{"compound": "HgZn4SeTe4", "space_group": "No. 8", "system": "at a pressure of 4.5 GPa", "method": "PET-MAD-S 1.6 (machine-learned potential)", "V/N [Å3/atom]": 26.3}
{"compound": "ScInO3", "space_group": "R-3", "method": "AM05", "V/N [Å3/atom]": 13.0}
{"compound": "InGa3SbAs3", "space_group": "P1", "method": "LDA", "remark": "doubtful: it includes the strain energy of another functional's geometry", "formation enthalpy [eV/atom]": -0.21}
{"compound": "scandium indium gallium selenide (ScInGa2Se6)", "space_group": "No. 44", "method": "MACE-MPA-0 (machine-learned potential)", "V/N [Å3/atom]": 26.4}
{"compound": "gallium aluminum sulfide (GaAlS3)", "space_group": "No. 36", "method": "HSE06+D3(BJ)", "lowest photon energy hν with α ≥ 10 μm⁻¹ [eV]": 4.667, "spectral reflectance at 589 nm [%]": 18.08, "RI at 589 nm": 2.480, "k at 589 nm": 0.000, "RI at 193 nm": 3.146, "k at 193 nm": 1.468}
{"compound": "lithium magnesium fluoride (Li2MgF4)", "space_group": "No. 65", "method": "AM05", "calculated direct band gap [eV]": 7.547}
{"compound": "epsilon-FeSi", "method": "PET-OMAD-S (machine-learned potential)", "shear modulus (VRH average) [GPa]": 127.9, "Hill Young's modulus E_H [GPa]": 319.9, "second-order elastic constant C11 [GPa]": 367.7, "second-order elastic constant C12 [GPa]": 136.5, "second-order elastic constant C44 [GPa]": 136.8, "Hill-averaged Poisson ratio": 0.250, "experimental value": "shear modulus = 116.5 GPa (ultrasonic interferometry with synchrotron X-rays), Young's modulus = 310 GPa, C11 = 346.3 GPa (single crystal, 6.5 K, ultrasonic pulse-echo), C12 = 112.9 GPa (single crystal, 292.8 K, ultrasonic pulse-echo), C44 = 125.2 GPa (single crystal, 300 K)"}
{"compound": "magnesium aluminum zirconium oxide (MgAl2ZrO6)", "space_group": "No. 164", "method": "HSEsol", "calculated E_gap [eV]": 3.15}
{"compound": "manganese iridium germanide (MnIr2Ge)", "space_group": "No. 225", "method": "PBEsol", "formation enthalpy [eV/atom]": -0.11}
{"compound": "Nb3Si2", "space_group": "P4/mbm", "method": "SCAN", "V/N [Å3/atom]": 15.9}
{"compound": "Y4AuAsSe2", "space_group": "No. 10", "system": "ε_[010] = +1.6%, uniaxial", "method": "HSE06", "calculated E_gap [eV]": 0.00}
{"compound": "C3H9ClSi", "space_group": "No. 11", "system": "biaxially strained by +3% in the (100) plane", "method": "HSE06+D3", "distance from Cl to its farthest first-shell neighbor [Å]": 2.099, "out-of-plane strain normal to (100) [%]": -1.292}